r²SCAN + SOC run on SrHf(AsO4)2 (space group C2/m, No. 12), conduction electrons finished: thermoelectric power (TEP) at 300 K with doping of 1e+18 per cubic centimetre = -562 uV/K, thermoelectric power (TEP) at 300 K with doping of 1e+19 per cubic centimetre = -365 uV/K, thermoelectric power (TEP) at 300 K with doping of 1e+20 per cubic centimetre = -179 uV/K, thermoelectric power (TEP) at 300 K with doping of 1e+21 per cubic centimetre = -39 uV/K
r2SCAN meta-GGA run on SrMg2Ga2N4 (space group Cm, No. 8), 300 K finished: median phonon MFP for thermal transport = 45 nm, median vg of heat-carrying phonons = 3.4 km s⁻¹, median τ of heat-carrying phonons = 13 ps
r²SCAN+U and HSE06 run on Mg2FeTeO6 (space group P1, No. 1) (remark: signs depend on the cell's orientation) finished: piezoelectric constant e21 = 0.19 C/m2, piezoelectric constant e22 = -0.05 C/m2, piezoelectric constant e23 = -0.02 C/m2, piezoelectric constant e24 = 0.03 C/m2, piezoelectric constant e25 = -0.04 C/m2, piezoelectric constant e26 = 0.07 C/m2
r²SCAN+U and HSE06 run on Na3Co(CO3)2Cl (space group Fd-3, No. 203) finished: ion-clamped dielectric constant = 2.45, lattice contribution to the static dielectric constant = 3.36, n = 1.56, birefringence Δn = 0.000, reflectivity below the band gap = 0.048, electronic part of the polarisability (αel) = 13.3 Å³ per formula unit
r²SCAN + SOC run on Mg2ZnMoO6 (space group R3, No. 146), holes in the valence band finished: thermoelectric power (TEP) at 300 K with doping of 1e+18 per cubic centimetre = 670 uV/K, thermoelectric power (TEP) at 300 K with doping of 1e+19 per cubic centimetre = 472 uV/K, thermoelectric power (TEP) at 300 K with doping of 1e+20 per cubic centimetre = 282 uV/K, thermoelectric power (TEP) at 300 K with doping of 1e+21 per cubic centimetre = 121 uV/K
r2SCAN meta-GGA run on Ca5Ag3 (space group I4/mcm, No. 140) (remark: has imaginary modes) finished: frequency of the most unstable phonon mode = -13 cm^-1, maximum phonon frequency = 192 cm^-1
r²SCAN+U run on Ti4O5 (space group I4/m) (remark: without LO-TO splitting) finished: highest-frequency Γ mode without LO–TO splitting = 581 cm^-1
r2SCAN meta-GGA run on LiMgAl3H12 (space group P2_1/c, No. 14) finished: square root of the a-axis mean-square displacement of Al at 298 K = 0.145 Å, Al rms displacement from equilibrium along b, ⟨u_b²⟩^(1/2), at 298 K = 0.146 Å, rms vibrational amplitude of aluminum in the c direction at 298 K = 0.151 Å, square root of the a-axis mean-square displacement of H at 298 K = 0.224 Å, H rms displacement from equilibrium along b, ⟨u_b²⟩^(1/2), at 298 K = 0.231 Å, rms vibrational amplitude of hydrogen in the c direction at 298 K = 0.225 Å
r2SCAN meta-GGA run on RbPt(SO4)2 (space group P-1), at 300 K finished: lattice thermal conductivity κL in the a direction = 2.8 W/m·K, lattice thermal conductivity along [010] = 0.73 W/m·K, c-axis phonon thermal conductivity kph = 1.0 W/m·K
HSE06 hybrid DFT run on SmCdGa (space group P-62m, No. 189), holes in the valence band finished: thermoelectric power (TEP) at 300 K with doping of 1e+18 per cubic centimetre = -14 uV/K, thermoelectric power (TEP) at 300 K with doping of 1e+19 per cubic centimetre = -14 uV/K, thermoelectric power (TEP) at 300 K with doping of 1e+20 per cubic centimetre = -15 uV/K, thermoelectric power (TEP) at 300 K with doping of 1e+21 per cubic centimetre = 23 uV/K
r2SCAN meta-GGA run on KPrPdO3 (space group C2/m, No. 12) finished: volume = 16 Å3/atom; vs experiment: volume = 15.59 Å³/atom (294 K, diffraction)
r2SCAN meta-GGA run on Sr4RuO6 (space group R-3c), at 600 K finished: frequency at 50% cumulative lattice thermal conductivity for 100 nm grains = 78 cm^-1, frequency at 90% cumulative lattice thermal conductivity for 100 nm grains = 258 cm^-1